gamma-TaNO / DFT-PBEsol / electron band mass: 1.17 m_0
orthorhombic Mg2AlSbN4 (Pmn2_1, orthorhombic), uniaxial [001] strain of -0.75% / DFT-PBEsol / m_h* (harmonic average over directions): 1.411 m_0 / energy relative to the unstrained structure: 0.453 meV per atom / axial stress under uniaxial loading (tensile positive): -1.438 GPa
rhombohedral CsErTe2 (R-3m, rhombohedral) / MACE-MPA-0 (machine-learned potential) / K_0: 26 GPa
Mg2Si2SbPAs2 (P1) / hybrid DFT (HSE06) / mass per unit volume: 3.512 g cm⁻³ / mean NN distance: 2.412 Å / a-axis length: 5.984 Å / cell length b: 5.987 Å / c: 10.76 Å / ⟨d⟩ from the Si site to its 4 NNs: 2.384 Å
Sr2Pd2TeSeO12 (C2) / hybrid DFT (HSE06) / mass per unit volume: 5.384 g cm⁻³ / mean NN distance: 1.941 Å / a-axis length: 11.97 Å / cell length b: 8.812 Å / c: 5.077 Å / angle between the a and c axes of the conventional cell: 115.1 °
monoclinic CrPt3S8 (C2/m, monoclinic) / rev-vdW-DF2 / mass per unit volume: 6.978 g cm⁻³ / mean NN distance: 2.384 Å / a-axis length: 9.763 Å / cell length b: 7.094 Å / c: 7.835 Å / angle between the a and c axes of the conventional cell: 128.4 °
monoclinic benzene (C6H6) / PET-OMat-S+D3(BJ) (machine-learned potential) / V/N: 9.3 A^3/atom [observed: volume 8.58 Å³/atom (296 K, diffraction)]
rhombohedral Pb3HgSnS5 (R3m, rhombohedral) / hybrid DFT (HSE06) / V/N: 24.9 A^3/atom
Ta6PdGa (Pm-3) / PET-OMat-S (machine-learned potential) / polycrystalline shear modulus in the Voigt-Reuss-Hill approximation: 71.25 GPa / E_Hill: 188.6 GPa / C11: 359.9 GPa / C12: 86.43 GPa / C44: 44.60 GPa / Voigt-Reuss-Hill Poisson ratio ν_VRH: 0.323
hexagonal Ni3In2Bi (P6/mmm, hexagonal), P6/mmm ordering, 67% unlike pairs / DFT (LDA) (remark: doubtful: a label or description may not fit the structure that was computed) / electronic DOS in a window of about ±0.4 eV centered on the Fermi energy: 0.675 states/eV per atom
CuSnSi2O6 (R-3) / r2SCAN+rVV10 / heat of formation: -2.11 eV/atom
monoclinic Na4GaCl5 (C2/m, monoclinic), (001) plane strained biaxially by -1% / hybrid DFT (HSE06) / longest Cl bond length in the first coordination shell: 2.981 Å / ε_⊥ (normal to the (001) plane): 0.764 %